| crystal | space group | measured | functional | result |
|---|---|---|---|---|
| zircon-type YbVO4 | - | - | r2SCAN+D4 | spin moment of ytterbium 0.96 μ_B |
| Yb2Ti2O7 | Fd-3m | ordered moment 0.87 μB (for Yb, neutron powder diffraction) | HSE06+D3 | spin moment of ytterbium 0.97 μ_B |
| spinel Yb2CdS4 | - | - | DFT-HSE06 | spin moment of ytterbium 0.98 μ_B |
| BaYb2CuO5 | Pnma | - | PBE0 | spin moment of ytterbium 0.99 μ_B; spin moment of copper 0.71 μ_B |
| monoclinic KYbW2O8 | - | - | r2SCAN+rVV10 | spin moment of ytterbium 0.96 μ_B |
| Ba2YbTaO6 (barium ytterbium tantalum oxide) | Fm-3m | - | DFT-r2SCAN | spin moment of ytterbium 0.94 μ_B |
| NaYbS2 (sodium ytterbium sulfide) | R-3m | - | MS2 | spin moment of ytterbium 0.78 μ_B |
| YbPO4 | I41/amd | - | LAK | spin moment of ytterbium 0.98 μ_B |
| KYbSiS4 | P21 | - | BEEF-vdW | spin moment of ytterbium 0.52 μ_B |
| LiYbW2O8 (lithium ytterbium tungsten oxide) | P2/c | - | DFT-PBEsol | spin moment of ytterbium 0.82 μ_B |